DFT results

crystal & symmetry & system & method & remark & calculated electronic band gap [eV] & measured \\
\hline
tetragonal ZrRuIr$_{6}$ & P4/mmm & - & hybrid DFT (HSE06) & - & 0.00 & - \\
tetragonal NaLaVO$_{4}$ & P4/nmm & uniaxial strain ∥ [001]: -1.5% & hybrid DFT (HSE06) & not the ground state & 2.45 & - \\
trigonal TiSi$_{2}$C$_{3}$ & P3m1 & - & hybrid DFT (HSE06) & - & 1.96 & - \\
monoclinic Al$_{5}$NP$_{3}$Sb & Cm & - & hybrid DFT (HSE06) & - & 0.00 & - \\
rhombohedral Au$_{3}$NbS$_{3}$Te & R3m & - & MS1 & - & 0.80 & - \\
MnP-type PtGe & - & (100) biaxial strain, ε = -0.75% & HSE12s+SOC & - & 0.00 & unstrained PtGe (Pnma): band gap 0 eV (a metal, no gap) \\
orthorhombic GaBAsSb & I2$_{1}$2$_{1}$2$_{1}$ & - & hybrid DFT (HSE06) & - & 0.91 & - \\
tetragonal NbTiSi & I4/mmm & - & WC & - & 0.00 & - \\
PtZrF6 & R-3 & - & DFT (PBEsol) & - & 0.00 & - \\
tetragonal SrAuPdSi$_{2}$ & I$\bar{4}$m2 & - & DFT (PBEsol) & - & 0.00 & - \\
tetragonal Rb$_{2}$HfIBr$_{5}$ & I4mm & +0.75% shear deformation between [110] and [001] & hybrid DFT (HSE06) & - & 3.79 & - \\
AgAuN4Te2 & P-1 & +1.5% uniaxial strain along [010], other dimensions held & r2SCAN+D3(BJ)-ATM+SOC & - & 0.29 & - \\
orthorhombic BaSrIn$_{2}$N$_{2}$ & Imma & - & r2SCAN+SOC & - & 0.00 & - \\
monoclinic CsRb$_{2}$Br$_{3}$F$_{6}$ & C2/m & - & PBEsol+D3(BJ) & - & 2.94 & - \\
tetragonal Cd$_{2}$SiS$_{4}$ & I$\bar{4}$2m & uniaxial ε_[100] = +3%, ε$_{⊥}$ = 0 & r2SCAN+D4 & - & 2.44 & - \\
tetragonal RuWCN & I4$_{1}$md & - & PBEsol+DMFT & - & 0.00 & - \\
monoclinic BeCdSe$_{2}$ & Cm & biaxially strained by -2.25% in the (010) plane, cell otherwise fixed & DFT (r2SCAN) & - & 2.29 & - \\
tetragonal CdZn$_{4}$O$_{5}$ & I$\bar{4}$m2 & - & GW (G0W0 from HSE06) & - & 2.27 & - \\
tetragonal ZrTiCo$_{2}$Cu$_{2}$In$_{2}$ & P$\bar{4}$m2 & (110) biaxial strain, ε = +1.6% & MVS & - & 0.00 & - \\
orthorhombic LaGaSe$_{2}$ & Pmn2$_{1}$ & - & optB88-vdW & - & 1.68 & - \\
orthorhombic BaCu$_{2}$O$_{3}$ & Cmmm & - & DFT-LDA & - & 0.00 & - \\
CsTlIn2Cl4 & P2/m & - & AM05 & - & 2.38 & - \\
AlNi & Cmmm & - & hybrid DFT (HSE06) & - & 0.00 & AlNi (CsCl structure, Pm-3m): band gap 0 eV (metallic, no gap) \\
orthorhombic NH$_{4}$At & Imm2 & (001) biaxial strain, ε = -1% & hybrid DFT (HSE06) & - & 3.91 & - \\
tetragonal RbMgH$_{2}$F & P4/mmm & uniaxial strain ∥ [110]: +2.25% & DFT (r2SCAN) & - & 3.30 & - \\
hexagonal ScMnGe & P$\bar{6}$2m & - & hybrid DFT (HSE06) & - & 0.00 & - \\
orthorhombic Al$_{2}$BiSbO$_{8}$ & Immm & - & HISS+SOC & - & 3.71 & - \\
orthorhombic SnO$_{2}$ & Pnma & - & DD-PBE0 & - & 4.14 & SnO2 (phase not stated): band gap 3.6 eV (macroscopic bulk) \\
trigonal MgZn$_{2}$O$_{3}$ & P$\bar{3}$m1 & - & mBEEF & - & 2.62 & MgZn2O3 (alloy, P63mc): band gap 3.99 eV (film, optical transmission) \\
Ba2MgSeO6 & Fm-3m & on the lattice of Ba2MgTeO6 & DFT-LDA & - & 0.62 & - \\
tetragonal AlBN$_{2}$ & P$\bar{4}$m2 & external pressure of 2 GPa & hybrid DFT (HSE06) & - & 3.96 & - \\
tetragonal Na$_{2}$LiTaS$_{4}$ & P$\bar{4}$2m & uniaxial strain ∥ [100]: -2% & hybrid DFT (HSE06) & - & 4.18 & - \\